First-principles data

1. NbF5 [I4/m, #87], in the unit cell of BiF5: PBE+D3(BJ) (remark: without LO-TO splitting) highest-frequency Γ mode without LO–TO splitting 681 cm⁻¹
2. layered hexagonal AlN [P63/mmc, #194]: HSE06@PBE calculated band gap 4.51 eV [experiment: AlN (2H, P63mc): band gap 6.2 eV (300 K)]
3. CuTiO2 [R-3m, #166], +4.5% biaxial (0001) strain at constant perpendicular cell length: DFT-PBEsol density of states within about 0.2 eV of the Fermi energy 0.758 states/eV per atom, average band velocity magnitude at E_F 2.220 10⁵ m/s, energy relative to the unstrained structure 39.55 meV/atom, mean biaxial stress (tension positive) 11.77 GPa
4. Ba2RuTaO6 [P4/mmm, #123], (001) plane strained biaxially by +1.2%: DFT-PBEsol magnetization M 0.11 μB per atom
5. hexagonal La2O3: DFT (r2SCAN) calculated band gap 4.24 eV [experiment: band gap 6.0 eV (approximate)]
6. AgAlO2 [Pna21, #33], (010) plane strained biaxially by -2.4%: HSE06@PBE calculated band gap 2.30 eV [experiment: unstrained AgAlO2 (Pna21): band gap 2.95 eV (powder)]
7. ZrO2 [P42/nmc], -1% uniaxial strain along [100]: DFT-PBEsol energy relative to the unstrained structure 0.899 meV/atom, uniaxial stress σ (positive in tension) -2.413 GPa
8. cubic K3Bi [Fm-3m]: HSE06+D3(BJ) calculated smallest direct gap 0.682 eV